Task: estimate the TM result for PdZr$_3$Si$_3$ [C2/m] (remark: doubtful: it includes the strain energy of another functional's geometry).
Answer: formation energy per atom -1.06 eV per atom

Task: estimate the rMS-RPBEl result for CdZn4Se4Te [R3m] (remark: doubtful: it includes the strain energy of another functional's geometry).
Answer: formation energy per atom -0.52 eV per atom

Q: What does PBEsol give for In$_3$Pd$_2$Hf$_3$ [P$\bar{6}$2m]?
A: The formation energy per atom is -0.49 eV per atom.

Q: What does HSE06+D3(BJ) give for Pb$_2$TeSe$_6$ [P$\bar{3}$1m] (remark: doubtful: it includes the strain energy of another functional's geometry)?
A: The formation energy per atom is -0.02 eV per atom.

Q: What does optB88-vdW give for In$_3$GaN$_2$Sb$_2$ [Pm] (remark: doubtful: it includes the strain energy of another functional's geometry)?
A: The formation energy per atom is -0.02 eV per atom.

Task: estimate the HSE06+D3(BJ) result for silicon diselenide [Pa$\bar{3}$] (remark: doubtful: it includes the strain energy of another functional's geometry).
Answer: formation energy per atom -0.06 eV per atom
Experimentally, SiSe2 (Ibam) has a formation enthalpy of -180 kJ/mol (298 K, thermochemical tables).

Task: estimate the r2SCAN+rVV10 result for carbon dioxide [P4$_2$/mnm] (started as P41212).
Answer: formation energy per atom -1.40 eV per atom

Task: estimate the TPSS result for PdTl$_2$S$_2$ [Cmc2$_1$] (remark: doubtful: it includes the strain energy of another functional's geometry).
Answer: formation energy per atom -0.30 eV per atom

Task: estimate the PET-OMat-S (machine-learned potential) result for AlNiWTa [F$\bar{4}$3m].
Answer: formation energy per atom 0.00 eV per atom

Q: What does OFR2 give for Cu$_5$Ag [R32]?
A: The formation energy per atom is 0.08 eV per atom.

Task: estimate the mBEEF result for NiPtBa$_2$O$_6$ [Fm$\bar{3}$m] (remark: doubtful: it includes the strain energy of another functional's geometry).
Answer: formation energy per atom -1.72 eV per atom

Task: estimate the MACE-MPA-0 (machine-learned potential) result for Co$_4$MnV$_5$ [P4/mmm] (remark: doubtful: it relaxed to a cell whose proportions differ from the given one's by over 8%).
Answer: formation energy per atom -0.11 eV per atom

Task: estimate the LAK result for Ga$_2$In$_2$SSe$_5$ [P$\bar{3}$m1] (remark: doubtful: it includes the strain energy of another functional's geometry).
Answer: formation energy per atom -0.54 eV per atom

Q: What does PBEsol give for Zn$_2$Au$_2$F$_7$ [C2/m]?
A: The formation energy per atom is -1.43 eV per atom.

Q: What does HSE06 give for GeSnS$_2$Te$_2$ [P$\bar{3}$m1] (remark: doubtful: it includes the strain energy of another functional's geometry)?
A: The formation energy per atom is 0.03 eV per atom.

Task: estimate the SevenNet-l3i5 (machine-learned potential) result for GaAlPt$_{10}$As$_2$ [I4/mmm].
Answer: formation energy per atom -0.46 eV per atom

Task: estimate the r2SCAN+rVV10 result for SnTiSe$_4$ [Imm2].
Answer: formation energy per atom -0.74 eV per atom

Q: What does r2SCAN give for HfAuGa [P-62m]?
A: The formation energy per atom is -0.46 eV per atom.

Task: estimate the PBEsol result for NbTiW4CN5 [Pm].
Answer: formation energy per atom -0.81 eV per atom

Task: estimate the PBEsol result for CuRuCaSi$_2$ [I$\bar{4}$m2].
Answer: formation energy per atom -0.54 eV per atom

Q: What does r2SCAN give for NbPb$_2$BiO$_6$ [Amm2]?
A: The formation energy per atom is -1.83 eV per atom.

Task: estimate the rVV10 result for NbMoS$_4$ [Pmmn].
Answer: formation energy per atom -1.06 eV per atom

Q: What does LDA give for RuRhCo4 [C2/m] (remark: doubtful: it includes the strain energy of another functional's geometry)?
A: The formation energy per atom is 0.55 eV per atom.

Task: estimate the rev-vdW-DF2 result for Sb$_4$O$_3$ [R$\bar{3}$m].
Answer: formation energy per atom -0.65 eV per atom